crystal; symmetry; case; expt.; method; remark; result
HfZrTiTeO5; P1; -; -; DFT-r2SCAN; -; electron band mass 2.65 m_0
Nb3Mo3Al2; Pmm2; -; -; DFT-HSE06; doubtful: it includes the strain energy of another functional's geometry; E_f -0.25 eV/atom
TaVIr2O8; Immm; biaxially strained by +0.5% in the (001) plane; -; DFT-r2SCAN; -; "longest Ir bond length in the first coordination shell 2.016 Å; relative change in the (001) interplanar spacing -0.199 %"
KAg2SbSe4; I-42m; -; -; DFT-PBEsol; -; "lattice constant a 7.012 Å; length of lattice vector c 9.150 Å; density 5.112 g cm⁻³; ⟨d_NN⟩ 2.641 Å"
LiSrSb; P4/nmm; -; LiSrSb (Pnma): volume = 27.29 Å³/atom (diffraction); DFT-r2SCAN; -; volume 27.9 A^3/atom
Ti4Pt; R-3m; -; -; DFT-PBEsol; -; B_0 151 GPa
Heusler MnCo2Ge; -; ε_[111] = +1.6%, uniaxial; unstrained MnCo2Ge (Fm-3m): saturation moment per atom = 1.27 μB (low temperature compared to Tc, SQUID magnetometry); OFR2; -; magnetic moment per atom 1.25 Bohr magnetons per atom
CuBS2; I-42d; -; -; WC; -; volume 13.9 A^3/atom
Rb2LiTcO4; I-4; -; -; DFT-r2SCAN; -; computed bandgap 0.70 eV
CaCd2Zn2Te5; Imm2; -; -; PET-OMat-S (machine-learned potential); -; softest optical mode frequency at q = 0 (negative if unstable) 17.74 cm-1
BaPt4Ga; F-43m; -; -; DFT-PBEsol; without LO-TO splitting; highest phonon wavenumber at q = 0 (without LO–TO splitting) 214 cm-1
RhPTe; P213; -; -; DSH; -; computed bandgap 1.00 eV
CaCu2GaGe; I4mm; -; -; DFT (LDA); -; DOS within ~0.2 eV of E_F 0.394 states/eV per atom
Si4S7O; P1; -; -; DFT-PBEsol; -; E_f -0.85 eV/atom
V3Cr; Immm; -; -; MACE-MPA-0 (machine-learned potential); -; "G_VRH 70.54 GPa; E_Hill 191.2 GPa; Poisson's ratio (Voigt–Reuss–Hill average) 0.355; polycrystalline P-wave velocity 6.882 km/s; aggregate shear-wave velocity V_S 3.263 km/s; Debye temperature (elastic) 466.8 K"
CaMg2Bi2; P-3m1; -; volume = 29.57 Å³/atom (173 K, diffraction); DFT (LDA); -; volume 28.7 A^3/atom
Pb6S5Se; C2/m; -; -; DFT-PBEsol; without LO-TO splitting; highest phonon wavenumber at q = 0 (without LO–TO splitting) 220 cm-1
BaZn2PtAu; I4mm; -; -; DFT-PBEsol; -; "ρλ perpendicular to the c-axis 13.46 10⁻¹⁶ Ω m²; ρ × λ parallel to the c axis 14.73 10⁻¹⁶ Ω m²; Poisson's ratio (Voigt–Reuss–Hill average) 0.388; polycrystalline P-wave velocity 3.152 km/s; aggregate shear-wave velocity V_S 1.349 km/s; Debye temperature (elastic) 164.1 K"
MgZnCd5Te7; Cm; at 4 GPa; -; DFT-HSE06; -; "lattice constant a 31.91 Å; unit-cell edge length b 4.462 Å; length of lattice vector c 6.303 Å; density 5.831 g cm⁻³; ⟨d_NN⟩ 2.702 Å; shortest bond length from Cd to its first coordination sphere 2.759 Å"
Li2AlGaI8; C2; -; -; r2SCAN+D3(BJ); doubtful: it includes the strain energy of another functional's geometry; mixing energy relative to LiGaI4 and LiAlI4 in the I-4 structure 0.056 meV atom⁻¹
LiBiCl6; P312; -; -; DFT (LDA); -; B_0 35 GPa
Hf4Cr; I4/m; -; -; PET-OMat-S (machine-learned potential); -; softest optical mode frequency at q = 0 (negative if unstable) 35.49 cm-1
ScSeF; P4/nmm; -; -; DFT-HSE06; -; computed bandgap 1.41 eV
TaV3Mo4; Pmmm; -; -; DFT-HSE06; -; DOS within ~0.2 eV of E_F 0.605 states/eV per atom